1. potassium fluorohafnate (P-3m1): r2SCAN formation energy from the elements -3.69 eV/atom
2. CaRu6SiP3 (P-6m2), (10-11) surface: RPBE adsorption energy of intact N2 (RPBE) -0.58 eV
3. MgCu4Sn-type Ni4MgLa(100) surface: r²SCAN+rVV10 surface energy 1.65 J m-2
4. HgSO4 (I41/amd): r²SCAN+rVV10 theoretical band gap 2.47 eV; vs experimental value: HgSO4 (Pmn21): band gap = 4.13 eV (298 K, UV-Vis-NIR transmittance)
5. GaPtYb (Pnma): r2SCAN D_calc 12.61 g/cm^3, ΔE vs. competing phases -59 meV/atom, E_coh per atom 4.62 eV/atom, DOS(EF) 0.95 per eV per atom
6. AlCa3P3 (Pnma): r2SCAN formation energy from the elements -1.28 eV/atom
7. Zn2Ni4Y (P42/mnm): r2SCAN mean atomic volume 13.8 Å^3/atom
8. {Lu9Y3}[Al8](Al12)O48:Ce: ΔSCF with PBEsol hν_em 2.476 eV